Simulation summary

rhombohedral GeSb₂S₄ in R3m
functional: r2SCAN meta-GGA
remark: doubtful: it includes the strain energy of another functional's geometry
formation energy from the elements: -0.19 eV atom⁻¹

hexagonal NbTaC₂ in P6̄m2
functional: LDA+SOC
remark: doubtful: it includes the strain energy of another functional's geometry
formation energy from the elements: -0.54 eV atom⁻¹

hexagonal MoMnCN in P6̄m2
functional: DFT (PBEsol)
formation energy from the elements: -0.29 eV atom⁻¹

La2PbZrO6 in R-3
functional: DFT (PBEsol)
remark: doubtful: it includes the strain energy of another functional's geometry
formation energy from the elements: -2.98 eV atom⁻¹

monoclinic Ni₂Co₂B₃ in C2/c
functional: DFT (PBE)
formation energy from the elements: -0.29 eV atom⁻¹

rhombohedral Ag₂AuPtLu₄ in R3̄m
functional: PET-OMAD-S (machine-learned potential)
formation energy from the elements: -0.73 eV atom⁻¹

rhombohedral ScLa₃O₆ in R3
functional: DFT (PBE)
remark: doubtful: it includes the strain energy of another functional's geometry
formation energy from the elements: -3.27 eV atom⁻¹

hexagonal AlScLa₂O₆ in P6̄m2
functional: MACE-MPA-0 (machine-learned potential)
formation energy from the elements: -3.44 eV atom⁻¹

β-MnO2 in P42/mnm
functional: vdW-DF
remark: not the ground state
formation energy from the elements: -1.89 eV atom⁻¹
experiment: formation enthalpy -520 kJ/mol (298 K, Kubaschewski thermochemical tables)

orthorhombic AgLiAsCl in Pmmn
functional: r2SCAN+SOC
remark: doubtful: it includes the strain energy of another functional's geometry
formation energy from the elements: -0.74 eV atom⁻¹

Pd2GeSi2 in I4/mmm
functional: MACE-MPA-0 (machine-learned potential)
remark: doubtful: it relaxed to a cell whose proportions differ from the given one's by over 8%
formation energy from the elements: -0.25 eV atom⁻¹

cubic Y₂Mg₃As₄ in P4̄3m
functional: DFT-LDA
formation energy from the elements: -0.76 eV atom⁻¹

Ag2Co7Sn3 in P3m1
functional: MACE-MPA-0 (machine-learned potential)
formation energy from the elements: 0.17 eV atom⁻¹

Hf2Nb3CN4 in Immm
functional: PW91
remark: doubtful: it includes the strain energy of another functional's geometry
formation energy from the elements: -1.22 eV atom⁻¹

rhombohedral PbNiO₃ in R3c
functional: PBE+U
formation energy from the elements: -1.29 eV atom⁻¹

hexagonal GaTi₂ in P6₃/mmc
functional: DFT (PBE)
formation energy from the elements: -0.40 eV atom⁻¹
experiment: formation enthalpy -117 kJ/mol, or -0.404 eV per atom (give or take 0.015, by high-temperature direct synthesis calorimetry)

InScO3 in P2/m
functional: DFT (PBE)
formation energy from the elements: -2.40 eV atom⁻¹

orthorhombic Ni₃Pt₃FeMn in Pmm2
functional: DFT (PBEsol)
formation energy from the elements: -0.20 eV atom⁻¹

K2PbSnI6 in P4/mmm
functional: PET-MAD-S 1.6 (machine-learned potential)
formation energy from the elements: -1.13 eV atom⁻¹

monoclinic PtTaSe₄ in P2/m
functional: r2SCAN+rVV10
remark: doubtful: it includes the strain energy of another functional's geometry
formation energy from the elements: -0.56 eV atom⁻¹

tetragonal Ni₃Pt₃FePd in P4̄m2
functional: PET-OMat-S (machine-learned potential)
formation energy from the elements: -0.13 eV atom⁻¹

NaFe2As2 in I4/mmm
functional: DFT (PBE)
formation energy from the elements: -0.23 eV atom⁻¹

TaMoS3Se in P3m1
functional: PBE+D3(BJ)
formation energy from the elements: -0.98 eV atom⁻¹

L12 Pt₃Mn in Pm3̄m
functional: DFT (PBE)
formation energy from the elements: -0.33 eV atom⁻¹